Computed values

When thortveitite-type Cd₂As₂O₇ [#12] is calculated with an optimally tuned hybrid with spin-orbit coupling, the calculated band gap is 4.8 eV.
We ran G0W0 with spin-orbit coupling on LiMgInSe₃ [#8] and found that its calculated band gap is 3.2 eV.
When InCrO₃ [#62] is calculated with HSE06 hybrid DFT, the calculated band gap is 3.1 eV.
When SrAl2Te4 [P4/nbm] is calculated with HSE06 hybrid DFT, the calculated band gap is 2.2 eV.
When Sr₂Mg₂As₃ [#12] is calculated with HSE06 hybrid DFT, the calculated band gap is 1.0 eV.
We ran HSE06 hybrid DFT on Mg7OsBe8Si16P32 [P1] and found that its calculated band gap is 0.8 eV.
We ran HSE06 hybrid DFT on K₂SnSe₃ [#2] and found that its calculated band gap is 2.6 eV.
When hexagonal ZnIn2S4 [P-3m1] is calculated with HSE06 hybrid DFT, the calculated band gap is 1.0 eV. As measured, ZnIn2S4 (phase not stated) has a band gap of 2.3 eV.
When Pd₂Si [#139] is calculated with r2SCAN meta-GGA, the calculated band gap is 0.0 eV. When Pd2Si (P-62m) is measured, the band gap is 0 eV (a metal, no gap).
We ran HSE06+D3 on CuGa₂AsSe₂ [#119] and found that its calculated band gap is 1.0 eV.
When Mg8AlSb7F40 [P1] is calculated with HSE06 hybrid DFT, the calculated band gap is 5.7 eV.
When Sn₁₁OsO₂₄ [#47] is calculated with HSE06 hybrid DFT, the calculated band gap is 1.4 eV.
When La₅RhSb₂ [#62] is calculated with r2SCAN+rVV10, the calculated band gap is 0.0 eV.
When Cd₆MnO₈ [#225] is calculated with HSE06 hybrid DFT, the calculated band gap is 1.7 eV.
We ran HSE06 hybrid DFT on TiSi₂O₆ [#5] and found that its calculated band gap is 6.2 eV.
We ran G0W0 with spin-orbit coupling on ordered GaAs₀.₇₅P₀.₂₅ [#215] and found that its calculated band gap is 1.7 eV. Experimentally, GaAs0.75P0.25 (alloy, F-43m) has a band gap of 1.72 eV (film, photoluminescence).
When tetradymite (Bi₂Te₂S) is calculated with HSE06 hybrid DFT, the calculated band gap is 0.6 eV. In experiments on Bi2Te2S (R-3m), the band gap is 0.22 eV (polycrystal, from the Seebeck coefficient against temperature).
We ran r2SCAN+rVV10 on Y₃Te₂S [#12] and found that its calculated band gap is 0.0 eV.
When Ag2ZnSnTe2Se2 [C2] is calculated with HSE06 hybrid DFT, the calculated band gap is 0.6 eV.
When chalcopyrite BeSnP₂ is calculated with G0W0 with spin-orbit coupling, the calculated band gap is 1.8 eV.
We ran G0W0 with spin-orbit coupling on ordered ZnSe₀.₇₅S₀.₂₅ [#25] and found that its calculated band gap is 2.8 eV.
When Sr₈Pa₃IrF₄₄ [#1] is calculated with HSEsol, the calculated band gap is 2.1 eV.
We ran HSE06 hybrid DFT on stibiocolumbite (NbSbO₄) and found that its calculated band gap is 3.7 eV. When it is measured, the band gap is 3.1 eV (powder).
When BiScSe₃ [#11] is calculated with r2SCANh, the calculated band gap is 1.7 eV.
We ran r2SCAN meta-GGA on Ba24Hf5RuO36 [P-3] and found that its calculated band gap is 0.8 eV.
When Zr3SiN [Cmcm] is calculated with HSE06 hybrid DFT, the calculated band gap is 0.0 eV.
When Zn₃Ga₂Se₆ [#156] is calculated with HSE06 hybrid DFT, the calculated band gap is 0.0 eV.
We ran evGW0 on Sc₃O₄Br [#63] and found that its calculated band gap is 7.0 eV.
We ran DD-r2SCANH with spin-orbit coupling on K₃SbSe₃ [#198] and found that its calculated band gap is 3.8 eV.
When ZnAu₂AlF₇ [#74] is calculated with r2SCAN meta-GGA, the calculated band gap is 0.4 eV.
We ran HSE06 hybrid DFT on MgS [#216] and found that its calculated band gap is 4.5 eV.
When B₂AsP [#122] is calculated with r2SCAN meta-GGA, the calculated band gap is 1.4 eV.